Simulation summary

Calculations on monoclinic ordered GeS0.25Se1.75 in C2, No. 5 with DFT (PBE) yield a hole mass (harmonic mean over directions) of 0.531 m_e.

With MACE-MPA-0 (machine-learned potential), we obtain for defect chalcopyrite CdAl2S4 (at p = 6 GPa) a volume of 20.8 Å³/atom. In the lab, CdAl2S4 (I-4) at ambient pressure shows a volume of 22.82 Å³/atom (diffraction).

With DFT (PBEsol), we obtain for trigonal Ru7Ir3 in P3m1, No. 156 a lattice constant a of 2.700 Å, a lattice constant c of 21.42 Å, a density of 15.77 g/cm³ and a mean distance to the nearest neighbour of 2.630 Å.

With PET-OMAD-S (machine-learned potential), we obtain for orthorhombic ordered NbAs0.5P0.5 in Imm2, No. 44 (uniaxial strain ∥ [010]: +3%, transverse dimensions constant) an energy relative to the unstrained cell of 11.82 meV/atom and a uniaxial stress, positive in tension of 7.588 GPa.

Calculations on Ta2Si in Fm-3m with DFT-LDA yield a density of states within about 0.2 eV of the Fermi level of 0.659 states/eV per atom and a mean Fermi velocity of 5.608 10⁵ m/s.

With DFT (PBEsol), we obtain for tetragonal Ag2CuAl in I-4m2, No. 119 a lowest optical phonon at the zone centre (negative if imaginary) of 111.4 cm⁻¹.

With MACE-MPA-0+D3(BJ) (machine-learned potential), we obtain for orthorhombic ScPb2NbO6 in Pmm2, No. 25 ([010] axis strained uniaxially by +1%) an energy relative to the unstrained cell of 0.729 meV/atom and a uniaxial stress, positive in tension of 1.661 GPa.

Calculations on orthorhombic AlB2N3 in Imm2, No. 44 with GW (G0W0@PBEsol) yield a calculated smallest direct gap of 4.827 eV.

Calculations on orthorhombic CaHfO3 (+0.5% biaxial strain parallel to (100)) with DFT (PBE) yield a calculated band gap of 4.76 eV.

Calculations on SrNi2Ge2 in I4/mmm with DFT (PBEsol) yield a density of states within about 0.2 eV of the Fermi level of 0.645 states/eV per atom.

Calculations on SnO2 in P3121 with PBE0 yield a calculated smallest direct gap of 4.179 eV. Experiment gives SnO2 (P42/mnm) a band gap of 3.5 eV (n-type electrode).

Calculations on tetragonal Y6InAlN8 in P-42m, No. 111 with HSE06 hybrid DFT yield a calculated smallest direct gap of 1.754 eV.

With PET-OMAD-S (machine-learned potential), we obtain for tetragonal Ni6MgAlC2 in P4/mmm, No. 123 (+3% biaxial strain parallel to (001)) a volume of 11.0 Å³/atom.

With RPBE, we obtain for SiHfCN in P4/mmm a formation energy of -0.23 eV/atom.

Calculations on orthorhombic Fe2CoNiB2 in Pma2, No. 28 (+1.5% biaxial strain parallel to (001), zero out-of-plane strain) with PET-OMat-S (machine-learned potential) yield an energy relative to the unstrained cell of 6.060 meV/atom and a mean in-plane stress, positive in tension of 7.051 GPa.

With PBE0@PBE, we obtain for cubic MgPbAl4O8 in F-43m, No. 216 a calculated band gap of 3.92 eV.